Calculated properties

We ran r²SCAN+D3(BJ) on Na₃BSe₃ (C2/c, No. 15) and found that its mean atomic volume is 23 Å^3/atom.
When Y₂AlSi₂ (Immm, No. 71) is calculated with DFT-PBEsol, the mean atomic volume is 20 Å^3/atom. In experiments on it, the volume is 20.17 Å³/atom (diffraction).
When GeSSe (P3m1, No. 156) is calculated with DFT (LDA), the mean atomic volume is 20 Å^3/atom.
When BaCaZr2O6 (P4/mmm) is calculated with rigid-ion Morse (force field), the mean atomic volume is 14 Å^3/atom.
When Si₂Sb₃AsO₁₄ (P3, No. 143) is calculated with DFT-PBEsol, the mean atomic volume is 15 Å^3/atom.
When zincblende indium(III) phosphide (F-43m, No. 216) is calculated with DFT-PBE, the mean atomic volume is 26 Å^3/atom. In the lab, InP (F-43m) shows a volume of 25.27 Å³/atom (diffraction).
We ran PET-MAD-S 1.6 (machine-learned potential) on magnesium diboride (MgB₂) (Cmmm, No. 65) and found that its mean atomic volume is 9 Å^3/atom. In experiments on MgB2 (P6/mmm), the volume is 9.68 Å³/atom (diffraction).
When MoReS₃Se (Pm, No. 6) is calculated with PBE+D3(BJ), the mean atomic volume is 18 Å^3/atom.